First-principles data

monoclinic Cu7Zn [P2/m], neutral copper vacancy (site 3 of 5), supercell of 32 atoms, under zinc-rich conditions by PET-OMAD-S (machine-learned potential) → defect formation energy 1.21 eV
trigonal ordered Cd0.5Hg0.5Se0.5Te0.5 [P3m1] by Stillinger-Weber (force field) (remark: without LO-TO splitting) → top optical phonon 223 cm-1
monoclinic ordered Ge0.5SnSi1.5N4 [Pm] by r2SCAN → mean electronic relative permittivity 4.701, long-wavelength refractive index (mean over directions) 2.168
Nb2AsP [Imm2], (010) surface, 5.1 Å film by RPBE → work function 4.29 eV
CsCl-type CoSi [Pm-3m], Fe substituting for Co, 1 in 16 by rSCAN (remark: doubtful) → net spin moment of the cell 14.41 μB
tetragonal ReNCl4 [I4], neutral chlorine vacancy, 24-atom host supercell by PBE (remark: doubtful) → net spin moment of the cell 0.000 μB, largest spin moment on one atom 0.000 μB
rock salt TaC by r2SCAN+D3(BJ)-ATM → volume 11.0 Å³/atom; vs observed: volume 11.04 Å³/atom (diffraction)
trigonal TiSiC2 [P3m1], (11-20) facet, 6.5-Å-thick slab by PW91 → calculated band gap 0.85 eV